DFT results

1. CaO2 (space group Immm), at 10 GPa: PET-OMat-S (machine-learned potential) volume 12.0 Å³/atom
2. Sc4AgAl3 (space group I4/mmm): DFT-r2SCAN volume 19.6 Å³/atom
3. MgZnPb2As4 (space group I-4): WC volume 27.6 Å³/atom
4. K2YBiTe4 (space group P2/m): vdW-DF-C09 volume 35.3 Å³/atom
5. SrCaSn2Te2S2 (space group P2/m): r²SCAN+SOC volume 30.2 Å³/atom
6. Ag2Al2Se2TeS (space group P1): mBEEF volume 25.4 Å³/atom
7. Cu2In (space group P4/nmm): DFT-HSE06 volume 16.0 Å³/atom
8. Cu2CdSiSe4 (space group Pmn21), +1% strain applied along the [010] axis: DFT-r2SCAN volume 22.5 Å³/atom
9. Nb3In (space group Pm-3n), +1% biaxial strain in the (110) plane: MS-B86bl volume 18.6 Å³/atom; vs observed: unstrained Nb3In (Pm-3n): volume = 18.64 Å³/atom (diffraction)
10. Ca2HgZnS4 (space group R3m): DFT-HSE06 volume 26.8 Å³/atom
11. LaYTa2O8 (space group P2): SevenNet-0+D3(BJ) (machine-learned potential) volume 13.1 Å³/atom
12. SiO2 (space group Cc), biaxially strained by +0.8% in the (010) plane: DFT-r2SCAN volume 15.3 Å³/atom; vs observed: unstrained SiO2 (Cc): volume = 14.65 Å³/atom (diffraction)